Computed values

At the HSE06 level, K2WO2F4 [C2/m] shows a cell volume per atom of 16 Å^3/atom. According to r2SCAN, Tl4As3Bi [P-43m] has a cell volume per atom of 33 Å^3/atom. According to PET-OMAD-S (machine-learned potential), GaAlB2N4 [Pm] has a cell volume per atom of 8 Å^3/atom. According to PET-OMat-S+D3(BJ) (machine-learned potential), Mg2Cd2SSe3 [P3m1] has a cell volume per atom of 26 Å^3/atom. According to r2SCAN, CaSc3 [P-6m2] has a cell volume per atom of 28 Å^3/atom. At the PBEsol level, W5TiN6 [P-6m2] shows a cell volume per atom of 10 Å^3/atom. At the SG4 level, Cd3HgTe4 [R3m] shows a cell volume per atom of 34 Å^3/atom. According to PBEsol, TaMo5Ir2 [P-4m2] has a cell volume per atom of 15 Å^3/atom. At the GFN1-xTB (tight binding) level, AlB3N4 [P-4m2] (-1.5% uniaxial strain along [110]) shows a cell volume per atom of 7 Å^3/atom. At the r2SCAN level, Ti3MoIr2 [Cmmm] (+1% biaxial strain parallel to (001)) shows a cell volume per atom of 15 Å^3/atom. At the PET-OMat-S (machine-learned potential) level, Hf4CN3 [I4/mmm] shows a cell volume per atom of 12 Å^3/atom. According to WC, AgGaS2 [C2/m] has a cell volume per atom of 20 Å^3/atom. Measurements on AgGaS2 (I-42d) find a volume of 21.15 Å³/atom (diffraction). According to r2SCAN, bcc Nb (+0.75% axial strain in the [001] direction) has a cell volume per atom of 18 Å^3/atom. When unstrained Nb (Im-3m) is measured, the volume is 17.98 Å³/atom (diffraction). At the mBEEF level, SnGe [P63mc] (-0.5% axial strain in the [0001] direction) shows a cell volume per atom of 29 Å^3/atom. At the AM05 level, GaAl3Sb4 [P-4m2] shows a cell volume per atom of 29 Å^3/atom. According to PBEsol, cubic LaFeO3 [Pm-3m] (remark: doubtful) has a cell volume per atom of 11 Å^3/atom. As measured, LaFeO3 (Pnma) has a volume of 12.10 Å³/atom (50 K, diffraction).